Calculated properties

Calculations on zinc-blende ZnS in F-43m (-2.4% uniaxial strain along [110]) with Stillinger-Weber (force field) yield a V/N of 19.7 A^3/atom. Experimentally, unstrained ZnS (F-43m) has a volume of 19.09 Å³/atom (diffraction).

With PBE+D3(BJ), we obtain for WSe₃ (tungsten triselenide) in P4/ncc ((001) biaxial strain, ε = -2%) a hole eff. mass (directional harmonic avg.) of 0.757 m_e, a strain energy of 9.671 meV/atom and an average in-plane normal stress (+ tensile, − compressive) of -2.783 GPa.

Calculations on Cd₄HgS₅ in P3m1 with PBEsol+D3(BJ) yield a CBM effective mass of 0.10 m_e.

With vdW-DF-cx, we obtain for WMoN₂ in Pmm2 a ΔH_f of -0.65 eV atom⁻¹.

Calculations on a sheet of Fe2AsI (+1% uniaxial strain in its plane, at right angles to a shortest lattice vector) with DFT (PBEsol) yield a magnetic moment of 1.33 μB/atom.

With DFT (PBEsol), we obtain for HfSnSi₂O₈ in Pm ((001) biaxial strain, ε = +2%) a largest Si–ligand distance in the first coordination shell of 1.941 Å and a perpendicular strain ε_⊥ along the (001) normal of -2.127 %.

With DFT-LDA, we obtain for PtCoB₂ in P2₁/m a near-Fermi-level density of states (DOS, window half-width ≈ 0.2 eV) of 0.501 states/eV per atom.

Calculations on Pb₃HfNb₂O₉ in Cmmm (at the lattice parameters of Pb₃HfTi₂O₉) with DFT (PBEsol) yield a calculated E_gap of 0.00 eV.

With DFT (PBE), we obtain for Hf₂Nb₂MoC₅ in R3̄m a theoretical density of 10.04 g/cc, an average nearest-neighbor distance of 2.250 Å, a lattice parameter along the a axis of 3.204 Å, a unit-cell edge length c of 39.01 Å and a mean distance between the hafnium site and the 6 closest atoms of 2.298 Å.

Calculations on LuRu₃C in Pm3̄m ((110) biaxial strain, ε_∥ = +2.4%, ε_⊥ = 0) with DFT (PBEsol) yield a near-Fermi-level density of states (DOS, window half-width ≈ 0.2 eV) of 0.804 states/eV per atom, a strain energy of 26.76 meV/atom and an average in-plane normal stress (+ tensile, − compressive) of 12.51 GPa.

Calculations on 19H-silicon carbide with LAK yield a calculated E_gap of 2.80 eV. Experimentally, SiC (phase not stated) has a band gap of 2.86 eV (298 K, one of two polymorphs).

Calculations on Cu₆ZnBi in Pmm2 ((010) biaxial strain, ε = +1%) with SevenNet-l3i5 (machine-learned potential) yield a strain energy of 0.921 meV/atom and an average in-plane normal stress (+ tensile, − compressive) of 1.011 GPa.

With PET-MAD-S 1.6 (machine-learned potential), we obtain for K₂Na₃F₅ in I4/mmm a ΔH_f of -2.91 eV atom⁻¹.

With r2SCAN meta-GGA, we obtain for a two-dimensional crystal of ScTeCl (uniaxial strain of +3.6% in the sheet plane, transverse to the shortest primitive vector) an electron affinity of 4.88 eV.

With PW91, we obtain for CsMnCl₃ (cesium manganese chloride) in R3m a magnetic moment of 0.33 μB/atom.

Calculations on BaSrZr₂O₆ in Fm3̄m with HSE06@PBE yield a calculated minimum direct energy gap of 5.148 eV.

Calculations on TiCl₄ (titanium tetrachloride) in P2/c with PBE+D3(BJ) (remark: doubtful) yield a CBM effective mass of 3.77 m_e.

Calculations on Si₂GeN₄ in P2₁/m ((100) biaxial strain, ε = -1.2%) with GFN1-xTB (tight binding) yield a hole eff. mass (directional harmonic avg.) of 2.025 m_e, a strain energy of 3.404 meV/atom and an average in-plane normal stress (+ tensile, − compressive) of -3.879 GPa.

Calculations on PtPdF₈ in C2 (uniaxially strained by +1% along [100], zero transverse strain) with DFT (PBE) yield an average nearest-neighbor distance of 1.930 Å, a minimum distance from Pt to its nearest neighbors of 1.891 Å and a largest Pt–ligand distance in the first coordination shell of 2.045 Å.

Calculations on SrCaRuO₄ in I4mm with DFT (PBE) yield a near-Fermi-level density of states (DOS, window half-width ≈ 0.2 eV) of 0.471 states/eV per atom and an electron spin polarization in an energy window around E_F of 9.31 %.

Calculations on YAlGa₂N₄ in I4̄ (uniaxial strain ε = -1.6% along [001]) with optB88-vdW yield a calculated minimum direct energy gap of 2.522 eV.

Calculations on Ag₅CuSn₂ in Pm ((001) biaxial strain, ε_∥ = +2.4%, ε_⊥ = 0) with DFT (PBE) yield a calculated E_gap of 0.00 eV.

With PET-MAD-S 1.6 (machine-learned potential), we obtain for ScInGaN₃ in P3m1 (uniaxial strain ε = +1.5% along [11̄00]) a strain energy of 1.609 meV/atom and a uniaxial stress (tension positive) of 2.566 GPa.

With PET-OMat-S (machine-learned potential), we obtain for NiZnSn2 in P-3m1 a lowest optical phonon frequency at Γ (imaginary shown as negative) of 98.74 cm⁻¹.